First-principles data

MnHgSe2 (space group Cm), +3% uniaxial strain along [001] | r2SCAN+rVV10 | magnetic moment per atom 0.00 μB/atom
sarcopside-type Ni3P2O8 (space group P21/c), at 3 GPa | PBEsol | magnetic moment per atom 0.46 μB/atom
AlFe2Mn (space group I4/mmm), +0.75% biaxial strain in the (100) plane | PBE | magnetic moment per atom 0.00 μB/atom [experiment: unstrained AlFe2Mn (Fm-3m): saturation moment per atom = 0.295 μB (spontaneous magnetisation)]
F12LiMn5 (space group Cmmm) | PBE+U | magnetic moment per atom 1.33 μB/atom
Cr2WMoN4 (space group Pmm2), +1.5% biaxial strain in the (001) plane, other dimensions held | PBEsol | magnetic moment per atom 0.27 μB/atom
MnFe2Co (space group Cmmm) | PBEsol | magnetic moment per atom 1.82 μB/atom
manganese monoselenide (space group P6_3/mmc) | PBE+rVV10L (remark: not the ground state) | magnetic moment per atom 2.10 μB/atom
CrCTe (space group Pmn21), -2% biaxial strain in the (010) plane | PBE | magnetic moment per atom 0.74 μB/atom
MnO4Y2 (space group Cmce) | r2SCAN | magnetic moment per atom 0.00 μB/atom
CoO4SrY (space group Cmmm), Amm2 order with 67% unlike pairs | PBEsol | magnetic moment per atom 0.03 μB/atom
FeLa4Mn3Si4 (space group Pmm2) | WC | magnetic moment per atom 0.45 μB/atom
cubic monostrontium ruthenate | vdW-DF-C09 | magnetic moment per atom 0.27 μB/atom [experiment: SrRuO3 (orthorhombic): saturation moment per atom = 0.28 μB (low temperature)]